Simulation summary

Crystal & Symmetry & Case & Functional & Remark & Result & measured \\
\hline
monoclinic FePS4 & C2/m & - & r2SCAN+rVV10 & - & formation energy -0.4 eV per atom & - \\
tetragonal MnCoAl2 & I4/mmm & - & r2SCAN & - & density 5.56 g/cm³; energy above competing phases 80 meV/atom; cohesive energy 4.14 eV/atom; states at Fermi level 0.40 per eV per atom & - \\
tetragonal Zn2SiS4 & I-42m & - & r2SCAN & - & calculated band gap 3.4 eV & - \\
orthorhombic Cs2RhH5 & Fmm2 & - & r2SCAN & - & volume 23 Å³ per atom & - \\
cubic EuF2 & Fm-3m & - & r2SCAN & - & density 6.44 g/cm³; energy above competing phases -539 meV/atom; cohesive energy 5.40 eV/atom & density 6.495 g/cm³ (293 K) \\
orthorhombic FeSnF7 & Cmc21 & - & PBE & - & magnetic moment 0.0 μB per atom & - \\
tetragonal KAlS2 & I-42d & - & r2SCAN+rVV10 & - & density 2.21 g/cm³; energy above competing phases 55 meV/atom; cohesive energy 4.18 eV/atom & - \\
monoclinic Nb2Te2ICl5 & P2 & - & r2SCAN+D4 & - & formation energy -1.2 eV per atom & - \\
hexagonal RbVCl3 & P63/mmc & - & PBE+U & - & largest atomic moment 2.46 μB; magnetisation 0.00 T; lead of parallel spins over the best other order -88 meV per magnetic atom & ordered moment 2.3 μB (for V, extrapolated to 0 K) \\
rhombohedral KTlSe2 & R-3m & - & r2SCAN & - & density 5.75 g/cm³; energy above competing phases 91 meV/atom; cohesive energy 2.71 eV/atom & - \\
rhombohedral CrBr3 & - & double counting: following, kelvin: 600 & PBEsol+DMFT at 600 K, paramagnetic & - & gap of the paramagnet by DMFT 1.7 eV; paramagnet's largest lasting local moment along one axis by DMFT 3.1 μB; largest instantaneous local moment along one axis by DMFT 3.31 μB & CrBr3 (R-3): optical gap 1.68 eV (4.2 K, optical absorption) \\
orthorhombic HfZr5Ir3 & Fmmm & - & r2SCAN & - & formation energy -0.7 eV per atom & - \\
orthorhombic Y2AlGe2 & Immm & - & PBE & - & magnetic moment 0.0 μB per atom & - \\
Rb2NaAg2O4 & Cmcm & - & r2SCAN & - & mass that the first step gives off as O2 2.3 % & - \\
cubic Cs2AgBiF6 & Fm-3m & - & r2SCAN+rVV10 & - & density 5.78 g/cm³; cohesive energy 3.78 eV/atom & - \\
hexagonal DyCo3B2 & P6/mmm & - & PBE & 4f moments left out & magnetic moment 0.0 μB per atom & saturation moment per atom 1.267 μB (5 K, SQUID magnetometry) \\
Ni3O4 & Cmmm & - & r2SCAN & - & volume 10 Å³ per atom & - \\
orthorhombic EuMgPd & Pnma & - & r2SCAN & - & volume 23 Å³ per atom & volume 23.96 Å³/atom (diffraction) \\
C15 Laves phase CeIr2 & - & - & r2SCAN & - & bulk modulus 207 GPa & - \\
trigonal CaAlSiH & P3m1 & - & DD-r2SCANH & - & calculated band gap 1.0 eV & - \\
hexagonal TlF & P63/mmc & - & r2SCANh & - & calculated least direct gap 3.03 eV; density 8.66 g/cm³; energy above competing phases 72 meV/atom & TlF (α): density 8.36 g/cm³ \\
monoclinic Li2Mn3NbO8 & C2/m & - & r2SCAN linear response & - & magnon bandwidth by linear response 61 meV; Curie-Weiss temperature by linear response -136 K; spin-wave stiffness by linear response 193 meV Å²; mean-field Curie temperature by linear response 336 K & - \\
tetragonal Zr2TcH6 & I4/mmm & - & r2SCAN & - & magnetic moment 0.0 μB per atom & - \\
trigonal Li3Mo2N4 & P3m1 & - & r2SCAN & - & calculated band gap 0.0 eV & - \\
monoclinic OsAsPo & P21/c & - & r2SCAN & - & magnetic moment 0.0 μB per atom & - \\
orthorhombic TlPaS3 & Pnma & - & r2SCAN+rVV10 & - & calculated band gap 1.5 eV & - \\
CaIn2S4 & Imma & - & r2SCAN+rVV10 & - & density 3.94 g/cm³; energy above competing phases 49 meV/atom; cohesive energy 4.04 eV/atom & CaIn2S4 (spinel, Fd-3m): density 4.1 g/cm³ \\
orthorhombic EuB2O3F2 & Pnc2 & - & r2SCAN+rVV10 & - & density 5.64 g/cm³; energy above competing phases 48 meV/atom; cohesive energy 6.33 eV/atom & - \\
orthorhombic CoOsBe & Imma & - & r2SCAN & - & shear modulus 178.3 GPa; Young's modulus 448 GPa & - \\
Ba3Lu2WO9 & P-3m1 & - & r2SCANh & - & magnetic moment 0.0 μB per atom & - \\
cubic GeI2 & Fd-3m & - & r2SCAN & - & density 4.84 g/cm³; energy above competing phases -13 meV/atom; cohesive energy 2.44 eV/atom & GeI2 (P-3m1): cohesive energy 2.31 eV per atom (heats of formation) \\
hexagonal MnFe2As3 & P63/mmc & - & r2SCAN & - & largest atomic moment 3.24 μB; magnetisation 0.00 T; size of the spin polarisation at Fermi level 0.0 %; lead of parallel spins over the best other order -54.9 meV per magnetic atom & - \\